Computed values

[PET-OMAD-S (machine-learned potential)] In2GaAs3 [P3m1], (11-20) surface, 6.4 Å film: γ_surf = 0.55 J/m²
[DFT (PBE)] MnB2 [P6/mmm], neutral carbon interstitial, 24-atom cell (remark: not the ground state): density of states within about 0.4 eV of the Fermi energy = 0.434 states/eV per atom, electron spin polarization in an energy window around EF = -1.36 %, total spin moment per cell = 12.16 Bohr magnetons, largest single-site spin moment (m_max) = 1.947 Bohr magnetons
[DFT (PBE)] wurtzite InSb, (10-10) surface, 4.0 Å film: computed smallest direct gap = 1.306 eV [experiment: bulk InSb (zincblende, F-43m): band gap = 0.18 eV (298 K)]
[DFT (PBE)] InGaN2 [Pmc21]: average electron effective mass = 0.05 mₑ
[DFT (PBEsol)] ZrHfCN [P4/mmm], neutral nitrogen vacancy defect, 32-atom cell: density of states within about 0.4 eV of the Fermi energy = 0.231 states/eV per atom
[SevenNet-0 (machine-learned potential)] SrZn2Sb2 [P-3m1], (11-20) surface, 9.0 Å film: γ_surf = 0.39 J/m²
[rev-vdW-DF2] 1T-PtSe2 [P-3m1], sheet, 2 layers: ionization energy = 5.15 eV
[PET-OMAD-S (machine-learned potential)] chalcopyrite CuInSe2, (110) surface, 12.2 Å film: γ_surf = 0.37 J/m²
[DFT (PBEsol)] stephanite (Ag5SbS4): atomic volume = 20.0 Å3/atom [experiment: volume = 20.80 Å³/atom (diffraction)]
[DFT (LDA)] PtPd2NiGe4 [Pm]: density of states within about 0.4 eV of the Fermi energy = 0.328 states/eV per atom
[PBE+D3(BJ)] RuIrBr6 [P-31m]: density of states within about 0.4 eV of the Fermi energy = 0.375 states/eV per atom
[PW91] GaAl2B2N5 [Cm] (remark: doubtful: it includes the strain energy of another functional's geometry): ΔEf = -1.12 eV per atom